Calculated properties

With r²SCAN, we obtain for Na2Pt2B in P4/mbm a cell volume per atom of 16.0 Å^3/atom.

Calculations on HfHg in P4/mmm with GGA-PBEsol yield a cell volume per atom of 20.1 Å^3/atom.

Calculations on Be2Se4Th in Cccm with r²SCAN yield a cell volume per atom of 21.8 Å^3/atom.

With r²SCAN+rVV10, we obtain for Cs2TeSe2S2 in C2/m a cell volume per atom of 33.3 Å^3/atom.

Calculations on ordered TeI0.75Cl0.25 in Pm with optB86b-vdW yield a cell volume per atom of 35.4 Å^3/atom.

With r²SCAN+rVV10, we obtain for La3Sb5Ti in P6_3/mcm a cell volume per atom of 27.6 Å^3/atom.

With r²SCAN, we obtain for Li2O4PdSi in P4/nmm a cell volume per atom of 11.5 Å^3/atom.

Calculations on Li2Ga2Te3S in C2 with r²SCAN yield a cell volume per atom of 27.2 Å^3/atom.

With r²SCAN+rVV10, we obtain for Mg4SbBr5 in C2/m a cell volume per atom of 26.7 Å^3/atom.

With r²SCAN, we obtain for O6PbSrTi2 in Imm2 a cell volume per atom of 12.2 Å^3/atom.

Calculations on rhombohedral Ba2BiO6Ta with r²SCAN+rVV10 yield a cell volume per atom of 15.6 Å^3/atom.

Calculations on H3Li2Rh in Immm with GGA-PBEsol yield a cell volume per atom of 7.6 Å^3/atom.

With HSE, we obtain for BiF5 in I4/m a cell volume per atom of 18.3 Å^3/atom. Experiment gives it a volume of 15.26 Å³/atom (diffraction).

Calculations on alpha-HNaO with rev-vdW-DF2 yield a cell volume per atom of 10.8 Å^3/atom. In experiments on HNaO (P21/m), the volume is 10.98 Å³/atom (diffraction).

With HSE, we obtain for Ga2H3InP4 in Cmc2_1 a cell volume per atom of 18.5 Å^3/atom.

Calculations on LaNi5Sb3 in Cmcm with r²SCAN yield a cell volume per atom of 17.6 Å^3/atom.

With r²SCAN+rVV10, we obtain for IOSc in C2/m a cell volume per atom of 22.3 Å^3/atom.

With GGA-PBE, we obtain for AsPdRh in P-62m a cell volume per atom of 15.2 Å^3/atom.

With vdW-DF-cx, we obtain for FO2Re in Imma a cell volume per atom of 14.1 Å^3/atom.

Calculations on In2S4Si in I222 with r²SCAN+rVV10 yield a cell volume per atom of 25.9 Å^3/atom.

With r²SCAN, we obtain for Li4FeSb2 in Pma2 a cell volume per atom of 19.0 Å^3/atom.

Calculations on Rh3Be2 in I4/mmm with r²SCAN yield a cell volume per atom of 11.2 Å^3/atom.

With r²SCAN, we obtain for Y2CH in I4_1/amd a cell volume per atom of 16.5 Å^3/atom.

Calculations on In3P3S4Sn4 in P1 with r²SCAN yield a cell volume per atom of 25.6 Å^3/atom.

With r²SCAN+rVV10, we obtain for ordered Na0.5Li0.5F in P-4m2 a cell volume per atom of 12.6 Å^3/atom.

Calculations on Li2MoO6Te in R3 with r²SCAN+rVV10 yield a cell volume per atom of 11.5 Å^3/atom. Experiment gives Li2MoO6Te (P21/c) a volume of 12.17 Å³/atom (293 K, diffraction).

Calculations on NaBe2(BO3)F2 in R-3c with r²SCAN+rVV10 yield a cell volume per atom of 9.4 Å^3/atom. Measurements on NaBe2(BO3)F2 (C2) find a volume of 10.66 Å³/atom (diffraction).

With rev-vdW-DF2, we obtain for LiPbO(OH) in P4/nmm a cell volume per atom of 12.1 Å^3/atom.

Calculations on AgBrSb2Se3 in P2_1/m with r²SCAN yield a cell volume per atom of 28.5 Å^3/atom.

With r²SCAN+D4, we obtain for BiAsO4 in I41/a a cell volume per atom of 12.6 Å^3/atom. In the lab, BiAsO4 (I41/a) shows a volume of 12.58 Å³/atom (diffraction).

Calculations on AsF6Na in R-3 with r²SCAN+rVV10 yield a cell volume per atom of 12.7 Å^3/atom.

Calculations on AuCs2I6Sc in P4/mmm with r²SCAN+rVV10 yield a cell volume per atom of 40.4 Å^3/atom.